crystal; space group; system; observed; method; volume [Å³ per atom]
elemental silver; #225; uniaxial strain ∥ [110]: +3.6%; unstrained Ag (Fm-3m): volume 17.05 Å³/atom (293 K, diffraction); SCC-DFTB (tight binding); 19.4
GeHfO6Zn2; #146; 4 GPa; -; SevenNet-l3i5+D3(BJ) (machine-learned potential); 10.5
CSi9; #119; -; -; PBEsol; 17.8
beta-NiZn; Pm-3m; -; volume 12.30 Å³/atom (diffraction); PBEsol; 11.5
Cd3F10NiRb2; #2; -; -; PBE+U; 17.5
AlCZr2 MAX phase; #194; uniaxial strain ∥ [0001]: +1%; -; SevenNet-0 (machine-learned potential); 17.6
AlBiO3; #160; -; -; rSCAN; 12.8
Co3Ir; #65; -; -; PBE; 12.0
Al2Cl6CsRb; #216; -; -; PET-OMat-S (machine-learned potential); 29.3
Ba2BiNbO6; P4/mmm; at 2 GPa; -; PBEsol; 15.4
CdMgO4Zn2; #156; -1.5% biaxial strain parallel to (0001); -; PBEsol; 12.7
Ga2Th; #191; +0.75% biaxial strain parallel to (0001); unstrained Ga2Th (P6/mmm): volume 22.17 Å³/atom (diffraction); PBEsol; 21.7
Hg2S3SeZn2; #25; uniaxial strain ∥ [100]: -1.6%; -; SevenNet-l3i5+D3(BJ) (machine-learned potential); 23.2
NdNi2Sb2; P4/nmm; -; -; PBE; 20.0
AgCo4Rh; #174; +1.5% biaxial strain parallel to (10-10); -; PBE; 12.9
Cs3NbO8; #121; -; -; MACE-MPA-0 (machine-learned potential); 20.0